Formula & Space group & Case & Functional & Remark & Result & experiment \\
\hline
rhombohedral Mn₂Pd₄InSn & R-3m & spins alternating (0001) planes & BEEF-vdW & - & cell volume per atom 17.0 Å^3/atom & - \\
tetragonal RhPdIn₂ & P4/mmm & started as P4/mmm (form 1) & LDA (VWN) & - & DOS within ~0.4 eV of EF 0.465 states/eV per atom & - \\
monoclinic VFe₅S₈ & Pm & at 10 GPa & r²SCAN & - & cell length a 8.313 angstrom; b-axis lattice constant 3.162 angstrom; unit-cell parameter c 8.443 angstrom; density ρ 5.003 g/cm³; mean nearest-neighbor separation 2.180 angstrom; minimum distance from V to its nearest neighbors 2.183 angstrom & - \\
orthorhombic PbSnMgTe₃ & Imm2 & - & MACE-MPA-0 (machine-learned potential) & - & ΔHf -0.51 eV per atom & - \\
2H-copper(I) chromite & - & +0.75% biaxial strain in the (0001) plane & TM & - & magnetic moment per atom 0.75 μB/atom & - \\
rhombohedral trisilver arsenate & R3c & -0.5% uniaxial strain along [11-20] & GGA-PBEsol & doubtful: the gap is so narrow that the bands may be crossed or inverted & calculated Eg^dir 0.172 eV & unstrained Ag3AsO4 (P-43n): band gap 1.55 eV (powder, diffuse reflectance) \\
orthorhombic Li₇Cu & Cmmm & +3% shear strain between [010] and [100] & LDA & - & DOS within ~0.2 eV of EF 0.394 states/eV per atom; elastic strain energy 0.798 meV per atom; shear stress τ 0.543 GPa & - \\
monoclinic CH₇N₇O₄ & Pc & - & r2SCAN+D3(BJ) & doubtful & CBM effective mass 6.55 m0 & - \\
monoclinic Li₂CdSiS₂Te₂ & C2 & - & r²SCAN & - & lowest q = 0 optical phonon frequency ν_opt (minus sign if imaginary) 57.64 cm⁻¹ & - \\
monoclinic FeCo₃Si₂ & C2/m & at 10 GPa & HSE06 & - & calculated E_gap 0.00 eV & - \\
orthorhombic LuZrSi₂ & Amm2 & on the lattice of YLuSi2 & GGA-PBEsol & - & compression modulus 78 GPa & - \\
trigonal VPtSe₂Te₂ & P-3m1 & on the lattice of TaPtSe2Te2 & r2SCAN+rVV10 & - & DOS within ~0.2 eV of EF 0.396 states/eV per atom; spin polarization P close to the Fermi level 66.01 %; Hill shear modulus 9.45 GPa; polycrystalline Young's modulus (Hill) 25.23 GPa; elastic stiffness c11 77.76 GPa; elastic stiffness c12 66.37 GPa & - \\
CaSc2Pt3 & P4/mmm & - & r²SCAN & - & cell volume per atom 18.9 Å^3/atom & - \\
tetragonal Cu₂NiSn & P4/nmm & - & PET-OMat-S (machine-learned potential) & - & lowest q = 0 optical phonon frequency ν_opt (minus sign if imaginary) 91.27 cm⁻¹ & - \\
cubic NbGaF₃ & Pm-3m & - & PET-MAD-S 1.6 (machine-learned potential) & - & cell volume per atom 15.4 Å^3/atom & - \\
tetragonal Ta₂W₃ & I4/mmm & - & PET-OMat-S (machine-learned potential) & - & ΔHf -0.11 eV per atom & - \\
trigonal In₄Bi & P-3m1 & - & PET-OMAD-S (machine-learned potential) & - & compression modulus 43 GPa & - \\
monoclinic ordered Hf₀.₂₅Zr₀.₂₅Ti₀.₅NiSi & Cm & - & r²SCAN & - & cell volume per atom 14.6 Å^3/atom & - \\
orthorhombic Lu₃AlO₆ & Cmc2₁ & - & GGA-PBEsol & - & ΔHf -3.49 eV per atom & - \\
orthorhombic Fe₅Co₆Ga & Cmmm & +0.75% shear strain between [001] and [010] & GGA-PBEsol & - & mean nearest-neighbor separation 2.410 angstrom; minimum distance from Fe to its nearest neighbors 2.392 angstrom; maximum first-shell Fe–neighbour separation r_max 2.455 angstrom & - \\
monoclinic C₅H₈N₄O₄ & Cc & at 2 GPa & LDA & - & CBM effective mass 3.58 m0 & - \\
orthorhombic carbon diselenide & Pnma & - & r2SCAN+D3(BJ) & - & ΔHf 0.66 eV per atom & - \\
cubic Ca₃GeO₅ & P-43m & - & SevenNet-l3i5+D3(BJ) (machine-learned potential) & - & cell volume per atom 14.4 Å^3/atom & - \\
monoclinic ordered Cs₀.₅Rb₀.₂₅K₀.₂₅CdP & C2/m & - & r²SCAN & - & mh* (harmonic average over directions) 0.136 m0 & - \\
Si2N2O & Cmc21 & +1.2% shear strain between [100] and [010] & PBEsol0 & - & calculated E_gap 7.25 eV & - \\
hexagonal SrAgPb & P-62m & - & vdW-DF2 & - & cell volume per atom 32.0 Å^3/atom & - \\
rhombohedral ZnMn₂CrO₆ & R3 & -0.75% biaxial strain in the (0001) plane & CHGNet 0.3.0 (machine-learned potential) & - & elastic strain energy 0.706 meV per atom; avg. in-plane stress (+ = tension) -1.611 GPa & - \\
orthorhombic BrI & Cmcm & - & rev-vdW-DF2 & doubtful: it relaxed to a cell whose proportions differ from the given one's by over 8% & mh* (harmonic average over directions) 0.433 m0 & - \\
monoclinic ordered CdS₀.₂Se₀.₂Te₀.₆ & Cm & +3% biaxial strain in the (001) plane & HSE06 & - & calculated E_gap 1.27 eV & - \\
PtTa2S4Se2 & C2/m & at 1.5 GPa & rev-vdW-DF2 & - & cell volume per atom 19.5 Å^3/atom & - \\
rhombohedral COTe & R3m & - & rVV10 & - & mh* (harmonic average over directions) 1.407 m0; Hill shear modulus 5.03 GPa; polycrystalline Young's modulus (Hill) 12.72 GPa; elastic stiffness c11 12.66 GPa; elastic stiffness c12 5.00 GPa & - \\
orthorhombic Bi₂TeO₆ & Cmce & - & SG4 & - & cell volume per atom 13.4 Å^3/atom & - \\